First-principles data

- hexagonal SnSiC2 (space group P63mc, hexagonal), (11-20) slab, 8.4-Å-thick slab: HSE06 E_vac − E_VBM 5.16 eV
- AlGaInAs3, (10-10) film, film thickness ~7 Å, plane indexed on the ordered lattice, P replacing the outermost As atoms: LDA E_vac − E_VBM 5.47 eV
- orthorhombic Zn2Mg2SeTe3 (space group Pmm2, orthorhombic): PBE average volume per atom 30.2 A^3/atom
- EuGe2-type CaSi2 (space group P-3m1), (11-20) surface, 7.8 Å film: PBE work function Φ 3.82 eV
- monoclinic VTiGeSi3 (space group C2, monoclinic): PET-OMAD-S (machine-learned potential) (remark: without LO-TO splitting) highest optical phonon frequency at Γ 426 cm⁻¹
- Ca2NI (space group R-3m), neutral Ca vacancy, 28-atom cell, from the pure elements: PBEsol E_form 5.12 eV
- vacancy-ordered double perovskite rubidium hafnium chloride (space group Fm-3m, cubic): PBE average volume per atom 31.7 A^3/atom
- cubic In3YN4 (space group Pm-3m, cubic), neutral In(Y), 32-atom cell, chemical potentials of the pure elements: LDA E_form 3.60 eV
- trigonal NiPd (space group P-3m1, trigonal), (10-10) slab, 6.9-Å-thick slab: PBEsol magnetization M 0.53 μB/atom
- monoclinic SnGeSe4 (space group P2/m, monoclinic), sheet, number of layers: 2: LDA work function Φ 5.92 eV
- orthorhombic InSc2N3 (space group Immm, orthorhombic): PBE lattice parameter along the a axis 3.251 Å, unit-cell parameter b 4.584 Å, c lattice constant 9.680 Å, calculated density 5.681 g/cm^3, nearest-neighbor distance averaged over all atoms 2.245 Å, minimum distance between any two atoms 2.221 Å
- trigonal MoWN2 (space group P3m1, trigonal), Cl(N) (site 3 of 4), substitution level 1/16: r2SCAN ΔE_sub 4.58 eV
- GeSiO4 (space group P21/c), (010) surface, 8.6 Å film: PBE+D3(BJ) EA 5.62 eV
- cubic NiCo3Si8 (space group Pm-3m, cubic), As(Si), substitution level 1/16: PBEsol ΔE_sub 0.88 eV
- trigonal PtSeTe (space group P-3m1, trigonal), Nb(Pt) (next to 6 Te), substitution level 1/8: PBE lattice parameter along the a axis 3.806 Å, c lattice constant 13.05 Å, mean distance between the dopant and its 6 nearest neighbours 2.808 Å, per-atom volume change ΔV/V0 15.62 %
- tetragonal manganese chromite (space group I41md, tetragonal), Pd(Cr), substitution level 1/8: LDA lattice parameter along the a axis 5.885 Å, c lattice constant 8.094 Å, mean distance between the dopant and its 6 nearest neighbours 2.135 Å, per-atom volume change ΔV/V0 1.050 %
- tetragonal InYN2 (space group P4/mmm, tetragonal), (110) slab, 11.9-Å-thick slab: PBE (remark: doubtful: it includes the strain energy of another functional's geometry) surface energy σ 0.73 J/m2
- trigonal Sn4Ge7Si (space group P3m1, trigonal), neutral Si(Ge) (site 7 of 7), 36-atom supercell: LDA mean outward relaxation of the nearest neighbours around the defect -0.033 Å, maximum host-atom displacement 0.033 Å
- Ni2V, (010) film, ~7 Å thick: LDA (VWN) density of electronic states g(E) within roughly 0.2 eV on either side of the Fermi level 1.340 states/eV per atom
- monoclinic AlScInN3 (space group Cm, monoclinic): PBE electron band mass 0.23 mₑ
- L11 CuNi, (10-10) slab, 5.7-Å-thick slab: PBEsol nearest-neighbor distance averaged over all atoms 2.411 Å, separation of the film's two opposite outermost atomic planes 4.804 Å, minimum distance between any two atoms 2.350 Å
- LiLu2Pt (space group Fm-3m), (110) surface, 7.2 Å film: r2SCAN work function Φ 3.46 eV
- Ga3PAs2 (space group P63mc): PET-MAD-S 1.6 (machine-learned potential) E_form -0.45 eV atom⁻¹
- GaPO4 (space group I-4), (100) surface, 9.9 Å film: PBE0@PBE computed electronic band gap 5.95 eV [measured: bulk GaPO4 (P3121): band gap = 7.1 eV]